DFT results

Compound & Space group & System & Theory & Volume [Å³ per atom] & observed \\
\hline
cubic diamond (carbon) & - & - & non-SCC DFTB (tight binding) & 5.7 & volume 5.67 Å³/atom (303 K, diffraction) \\
Al$_{4}$ZnMgO$_{8}$ & F-43m & 10 GPa & rigid-ion Morse (force field) & 9.0 & - \\
MoZrLi$_{2}$O$_{4}$ & P-6m2 & - & SevenNet-l3i5 (machine-learned potential) & 10.6 & - \\
CdPb$_{3}$S$_{4}$ & R-3m & - & LDA & 23.7 & - \\
TiCu$_{2}$SrSe$_{4}$ & Ama2 & - & PET-OMAD-S (machine-learned potential) & 23.1 & - \\
lithium indium telluride & R3m & - & PET-OMat-S (machine-learned potential) & 34.0 & - \\
PdPtGe$_{2}$ & Pmc2$_{1}$ & uniaxial strain ε = +3% along [001] & PET-OMAD-S (machine-learned potential) & 16.1 & - \\
W5Mo3 & P2 & at 4 GPa & PET-MAD-S 1.6 (machine-learned potential) & 15.6 & - \\
HfSnO$_{3}$ & R-3 & -3% (0001) biaxial strain & r²SCAN+rVV10 & 16.3 & - \\
CoAl & R-3m & -0.75% uniaxial strain along [11-20] & PBEsol & 11.9 & - \\
InGaPAs & Pmm2 & -0.5% biaxial strain in the (100) plane & PBE & 24.8 & - \\
Ca2Mn3O8 & C2/m & - & PBE+U & 12.0 & volume 11.53 Å³/atom (diffraction) \\
InGeSbTe$_{4}$ & I-4m2 & 6 GPa & r2SCAN & 28.0 & - \\
WMoIrO9 & P4mm & at 12 GPa & PBEsol & 12.8 & - \\
Ga4Al4P7Sb & Pm & - & PET-MAD-S 1.6 (machine-learned potential) & 21.3 & - \\
BaCa3O4 & C2/m & - & rigid-ion Morse (force field) & 15.2 & - \\
Ba2FeTaO6 & P4/mmm & - & LDA & 12.7 & - \\
wurtzite aluminum antimonide & P6$_{3}$mc & - & PBE & 30.2 & AlSb (F-43m): volume 28.86 Å³/atom (diffraction) \\
SnMg$_{2}$GeO$_{6}$ & R3 & - & PBE & 11.1 & - \\
ZrSiC$_{2}$ & P6$_{3}$mc & - & r²SCAN+rVV10 & 13.3 & - \\
ZnMg$_{2}$O$_{3}$ & I4/mmm & +1.5% (001) biaxial strain & rigid-ion Morse (force field) & 9.6 & - \\
rorisite (CaFCl) & P4/nmm & at 2.5 GPa & r²SCAN+rVV10 & 16.3 & CaFCl (P4/nmm) at ambient pressure: volume 17.23 Å³/atom (diffraction) \\
HfAl$_{2}$SrO$_{6}$ & P4/mmm & - & MACE-MPA-0 (machine-learned potential) & 10.3 & - \\
TiSiC$_{2}$ & P6$_{3}$mc & - & PET-OMAD-S (machine-learned potential) & 11.6 & - \\